DFT results

| formula | space group | case | experiment | functional | result |
|---|---|---|---|---|---|
| Hf3S2Se2Te2 | C2/m | - | - | rev-vdW-DF2 | a 14.40 angstrom; b-axis lattice constant 3.760 angstrom; c lattice constant 9.373 angstrom; ρ_calc 7.021 g/cm³; average nearest-neighbor distance 2.648 angstrom; cell angle beta (conventional cell) 109.3 degrees |
| ordered Hf0.5Zr0.5O2 | P-4m2 | +2% uniaxial strain along [110] | - | DFT (PBE) | a 3.633 angstrom; c lattice constant 5.242 angstrom; ρ_calc 8.012 g/cm³; average nearest-neighbor distance 2.078 angstrom; minimum distance from Zr to its nearest neighbors 2.083 angstrom; largest Zr–ligand distance in the first coordination shell 2.083 angstrom |
| Mg4Se3Te | Cm | +1.5% biaxial strain in the (001) plane | - | DFT (PBEsol) | E_strained − E_unstrained 2.129 meV atom⁻¹; average in-plane normal stress (+ tensile, − compressive) 0.829 GPa |
| Ag2MnSnS4 | I-42m | +1% biaxial strain in the (001) plane | - | MACE-MPA-0 (machine-learned potential) | average volume per atom 24.0 Å³ per atom |
| delafossite PrCuO2 | - | - | a = 3.752, c = 17.086 Å (powder XRD) | DFT (PBE) | a 3.746 angstrom; c lattice constant 17.13 angstrom; ρ_calc 5.657 g/cm³; average nearest-neighbor distance 1.966 angstrom; minimum distance from O to its nearest neighbors 1.823 angstrom; largest O–ligand distance in the first coordination shell 1.823 angstrom |
| zinc-blende BeSe | F-43m | -2.4% uniaxial strain along [111] | unstrained BeSe (F-43m): electronic permittivity 6.1 | DFT (PBEsol) | frequency of the lowest Γ-point optical mode (negative values denote imaginary frequencies) 515.8 cm⁻¹; mean electronic dielectric constant ε∞ 6.151; orientationally averaged refractive index in the long-wavelength limit 2.480; extraordinary minus ordinary refractive index -0.019 |
| TlBiW2O6 | Pmm2 | - | - | PET-OMat-S (machine-learned potential) | average volume per atom 14.3 Å³ per atom |
| Al4SbP3 | P-43m | - | - | PBE+D3(BJ) | average volume per atom 22.2 Å³ per atom |